Simulation summary

Au2HfAl [No. 225]; DFT-PBEsol; pressure coefficient dν/dP of the highest optical mode at Γ 3.43 cm⁻¹ per GPa; −∂ln ω/∂ln V of the highest-frequency phonon at Γ 2.76; pressure coefficient of the highest-frequency Raman mode 1.37 cm⁻¹ per GPa; minimum Grüneisen parameter of zone-center modes above 50 cm⁻¹ 2.58; bulk modulus under hydrostatic pressure 159 GPa; frequency of the highest optical mode at q = 0 neglecting LO–TO splitting 197 cm-1
LiZnP [P4/nmm]; DFT-r2SCAN; pressure coefficient dν/dP of the highest optical mode at Γ 12.56 cm⁻¹ per GPa; −∂ln ω/∂ln V of the highest-frequency phonon at Γ 1.84; pressure coefficient of the highest-frequency Raman mode 12.56 cm⁻¹ per GPa; minimum Grüneisen parameter of zone-center modes above 50 cm⁻¹ 0.81; bulk modulus under hydrostatic pressure 54 GPa; frequency of the highest optical mode at q = 0 neglecting LO–TO splitting 371 cm-1; vs measured: LiZnP (F-43m): highest zone-centre phonon 363 cm⁻¹ (Raman scattering)